Calculated properties

HSE06@PBE predicts that LaO8Ta2Y (P2, No. 3) (shear strain of +3% between the [010] and [100] directions) has a calculated band gap of 5.86 eV.
DFT (LDA) predicts that Ge2Si (I-4m2, No. 119) (-2% biaxial strain parallel to (110)) has a volume of 21.0 Å³ per atom.
DFT-PBE predicts that GaN3Sc2 (P-3m1, No. 164) has a calculated band gap of 0.80 eV.
Stillinger-Weber (force field) predicts that ordered Cd0.5Hg0.5Te (P3m1, No. 156) (ε_[11-20] = -3%, uniaxial) has an energy relative to the unstrained cell of 4.638 meV/atom and a uniaxial stress, positive in tension of -1.500 GPa.
DFT-r2SCAN gives hexagonal close-packed Ti a volume of 17.3 Å³ per atom. As measured, it has a volume of 17.66 Å³/atom (diffraction).
DFT-PBEsol predicts that Ba2O6TiZr (P4/mmm, No. 123) (+0.5% biaxial strain parallel to (100)) has a lattice constant c of 8.181 Å, a density of 6.125 g/cm³, a mean distance to the nearest neighbour of 2.178 Å, a shortest distance from O to its first shell of neighbours of 1.949 Å, a longest distance from O to its first shell of neighbours of 2.142 Å and a strain normal to the (100) plane of -0.290 %.
DFT (LDA) gives Lu4IrAuAg2 (R-3m) (-2.4% uniaxial strain along [0001]) a density of states within about 0.2 eV of the Fermi level of 0.565 states/eV per atom.
DFT-PBE gives Ca2HfO6Zr (Fm-3m, No. 225) (remark: without LO-TO splitting) a highest zone-center phonon frequency of 873 cm⁻¹.
PBEsol+D3(BJ)-ATM gives otavite (CdCO3) (R-3c) (-3.6% biaxial strain in the (10-10) plane) (remark: without LO-TO splitting) a highest zone-center phonon frequency of 1413 cm⁻¹. Measurements on unstrained CdCO3 (R-3c) find a highest zone-centre phonon of 1393 cm⁻¹ (powder, Raman at ambient conditions).
DFT-r2SCAN gives HfO3Sr (Pm-3m, No. 221) (constrained to the SrTiO3 lattice) a Poisson's ratio (Hill average) of 0.297, a longitudinal speed of sound in a polycrystal of 7.727 km/s, a transverse speed of sound in a polycrystal of 4.152 km/s and an elastic Debye temperature of 602.9 K. Experiment gives unstrained HfO3Sr (orthorhombic perovskite, Pnma) a longitudinal speed of sound of 6118 m/s (ceramic, 298 K, 91% dense, ultrasonic pulse-echo), a transverse speed of sound of 3531 m/s (ceramic, 298 K, 91% dense, ultrasonic pulse-echo) and a Debye temperature of 490 K (ceramic, from elastic constants, 91% dense, ultrasonic pulse-echo).
DFT-PBE gives ordered WS1.5Se0.5 (P3m1, No. 156) (ε_[11-20] = +3%, uniaxial) a calculated smallest direct gap of 1.248 eV.
rev-vdW-DF2 predicts that WMo3S6Te2 (Imm2) has a volume of 20.1 Å³ per atom.
DFT-PBE gives B2 W0.5Mo0.5 a density of states within about 0.2 eV of the Fermi level of 0.524 states/eV per atom, a mean Fermi velocity of 6.206 10⁵ m/s, a shear modulus (Hill average) of 136.6 GPa, a Young's modulus (Hill average) of 353.0 GPa, an elastic constant C11 of 492.6 GPa and an elastic constant C12 of 177.4 GPa.
optB88-vdW predicts that Sb2Te2ClI (P3m1) has a hole mass (harmonic mean over directions) of 0.584 m_e.
DFT-PBE gives Rb2BrI (P4/mmm) a formation energy of -1.67 eV per atom.
HSEsol predicts that C2SiZr (P3m1, No. 156) has a calculated smallest direct gap of 1.263 eV.
DFT-PBE gives Co3Fe4Mn (Cmm2, No. 35) (-1.5% biaxial strain parallel to (001)) a net magnetic moment of 2.07 μB per atom.
DFT-PBEsol gives Ba3O2S (I4/mmm, No. 139) (remark: without LO-TO splitting) a highest zone-center phonon frequency of 283 cm⁻¹.
DFT-PBEsol predicts that tetragonal O3PbTi (P4mm, No. 99) (-2% biaxial strain parallel to (110)) has a calculated band gap of 1.59 eV.
r²SCAN+rVV10 gives CNbSbSn (P3m1, No. 156) (under 0.5 GPa pressure) a calculated band gap of 0.00 eV.
DFT-PBE gives CuInSe2 (Pmm2) an energy relative to the I-42d order of 1.895 meV/atom.
MACE-MPA-0 (machine-learned potential) predicts that KAlHf2O6 (P4/mmm) (remark: without LO-TO splitting) has a highest zone-center phonon frequency of 818 cm⁻¹.
DFT-PBE gives C2Cd3S2Zn3 (Cmm2, No. 35) a density of 5.736 g/cm³, a mean distance to the nearest neighbour of 2.263 Å, a lattice constant a of 7.357 Å, a lattice constant b of 8.142 Å, a lattice constant c of 6.008 Å and a mean distance from the S site to its 4 nearest neighbours of 2.607 Å.
PET-MAD-S 1.6 (machine-learned potential) gives TiTaNbN3 (C2/c) a volume of 10.3 Å³ per atom.
DFT-PBEsol predicts that CaI3Na (Pnma, No. 62) has a formation energy of -1.62 eV per atom.
DFT (LDA) gives NbAs (I41md) a shear modulus (Hill average) of 95.05 GPa, a Young's modulus (Hill average) of 243.6 GPa, an elastic constant C11 of 304.3 GPa, an elastic constant C12 of 164.6 GPa, an elastic constant C13 of 124.2 GPa and an elastic constant C33 of 252.7 GPa.
DFT-PBEsol gives Ni2GeSi (P21/m) (at 7.5 GPa) a density of states within about 0.2 eV of the Fermi level of 0.268 states/eV per atom.
DFT-PBEsol predicts that a 2D slab of Bi2SrTe4 has a calculated band gap of 1.14 eV.
DFT-PBE predicts that Co2NiRuSi8 (P2/m, No. 10) has a formation energy of -0.40 eV per atom.
GFN1-xTB (tight binding) predicts that Al2GaP3 (P3m1, No. 156) (-0.8% biaxial strain parallel to (0001)) has a volume of 21.5 Å³ per atom.
DFT (LDA) gives MnTe (Fm-3m) (remark: doubtful) a density of states within about 0.2 eV of the Fermi level of 0.875 states/eV per atom.
DFT-HSE06 predicts that Al4BaPbTe8 (P422, No. 89) has a calculated band gap of 2.18 eV.